When CuGaO2 (#65) (Cmmm starting geometry, form 1) is calculated with PBE (remark: doubtful), the average DOS within approximately ±0.2 eV of the Fermi level is 0.263 states/eV per atom. We ran PBEsol on SnSi6C7 (#160) and found that its formation energy is 0.0 eV atom⁻¹. When Sc3CdC (#221) is calculated with PBE (remark: without LO-TO splitting), the maximum zone-center phonon frequency (no LO-TO splitting) is 373 cm-1. When hexagonal La2O3 (P-3m1) (-3% biaxial strain in the (0001) plane) is calculated with PBE, the hole conductivity effective mass (directional harmonic mean) is 1.249 m_e. When gamma-Si3N4 (Fd-3m) (at 1.5 GPa) is calculated with PBE, the density ρ is 3.962 g/cm^3, the mean nearest-neighbour distance is 1.814 Å and the minimum distance from Si to any other atom is 1.784 Å. Measurements on Si3N4 (γ (cubic spinel), Fd-3m) at ambient pressure find a density of 4.012 g/cm³ (polycrystal). We ran PET-OMat-S (machine-learned potential) on Mg2ZnO3 (#164) (+2% biaxial strain parallel to (0001)) and found that its energy difference ΔE with respect to the unstrained lattice is 8.225 meV/atom and its avg. in-plane stress (+ = tension) is 6.513 GPa. We ran PBE on rock-salt ErSb and found that its length of lattice vector a is 6.244 Å, its density ρ is 7.884 g/cm^3, its mean nearest-neighbour distance is 3.122 Å, its shortest center-to-vertex distance in the Sb coordination polyhedron is 3.122 Å and its first-shell Sb bond distance (max.) is 3.122 Å. Experimentally, it has a = 6.106 Å (NaCl type). We ran LDA on Fe (Fm-3m) (remark: doubtful) and found that its average DOS within approximately ±0.2 eV of the Fermi level is 1.564 states/eV per atom, its mean Fermi speed is 3.877 10⁵ m/s, its VRH shear modulus G is 207.2 GPa, its modulus of elasticity (Hill average) is 519.2 GPa, its C11 is 517.1 GPa and its C12 is 267.5 GPa. When Fe (Im-3m) is measured, the shear modulus is 82.2 GPa (averaged from the elastic constants by Kröner's method, at room temperature, by resonant ultrasound spectroscopy, on a single crystal). When Fe (bcc) is measured, the Young's modulus is 205 GPa (polycrystal, randomly oriented grains). We ran PBEsol on Pt2AgCu (Fm-3m) and found that its average DOS within approximately ±0.2 eV of the Fermi level is 1.022 states/eV per atom and its mean Fermi speed is 3.007 10⁵ m/s. When B1 CaS (at a pressure of 1.5 GPa) is calculated with LDA, the computed Eg^dir is 2.943 eV. As measured, CaS (Fm-3m) at ambient pressure has a smallest direct gap of 5.3 eV. We ran HSE06@PBE on GeSiO4 (#4) and found that its computed band gap is 5.9 eV. When SiGe7 (P3m1) (-1.5% uniaxial strain along [0001]) is calculated with PBEsol (remark: without LO-TO splitting), the maximum zone-center phonon frequency (no LO-TO splitting) is 385 cm-1.